Computed values

[DFT (PBE)] GeSe, sheet: calculated direct band gap = 2.483 eV
[HSE06@PBE] orthorhombic NaAlAsI (space group Fmmm): calculated direct band gap = 2.085 eV
[PBE0@PBE] trigonal Ga4TeSe3 (space group P3m1), (0001) plane strained biaxially by -2%: calculated direct band gap = 2.095 eV
[hybrid DFT (HSE06)] trigonal GaAlN2 (space group P3m1), at the lattice parameters of InAlN2: calculated direct band gap = 2.833 eV
[HSE06+D3(BJ)-ATM] orthorhombic CuGaSeTe (space group I212121): calculated direct band gap = 1.265 eV [measured: CuGaSeTe (I-42d): band gap 1.5 eV (film, optical transmittance and reflectance)]
[hybrid DFT (HSE06)] cubic BAs (space group F-43m), +1.12% [110]/[001] shear strain: calculated direct band gap = 4.029 eV [measured: unstrained BAs (zinc blende, F-43m): smallest direct gap 4.12 eV (300 K, spectroscopic ellipsometry)]
[HSE06@PBE] trigonal CdHgZn2S4 (space group P3m1), (0001) plane strained biaxially by +2%: calculated direct band gap = 1.655 eV
[DFT (PBEsol)] tetragonal HgZnSiSe2S2 (space group P-4), (110) plane strained biaxially by -3%: calculated direct band gap = 1.269 eV
[HSE06@PBE] monoclinic GeSiN2O (space group P21): calculated direct band gap = 5.174 eV
[RPBE] Sc2ZnSiO6 (space group P-6m2): calculated direct band gap = 0.817 eV
[HSE06@PBE] β-Li3PO4 (space group Pmn21), uniaxial strain ∥ [001]: +2.4%: calculated direct band gap = 7.668 eV [measured: unstrained Li3PO4 (Pnma): optical gap 8.37 eV (single crystal, 78 K, optical absorption edge at K = 100 cm-1)]
[PBE0@PBE] monoclinic Zn2GaAl3O8 (space group Cm), (010) plane strained biaxially by -4.5%: calculated direct band gap = 5.472 eV
[HSE06@PBE] CaSnO2, nanosheet, both in-plane lattice constants changed by -0.8%: calculated direct band gap = 2.764 eV
[rev-vdW-DF2] hexagonal Mo2SeTe3 (space group P-6m2): calculated direct band gap = 0.597 eV
[HSE06@PBE] monoclinic WMo3S4Se4 (space group Pm), (001) plane strained biaxially by +1%: calculated direct band gap = 1.541 eV
[GW (G₀W₀@PBEsol)] BiScSe2Te (space group R3m): calculated direct band gap = 1.905 eV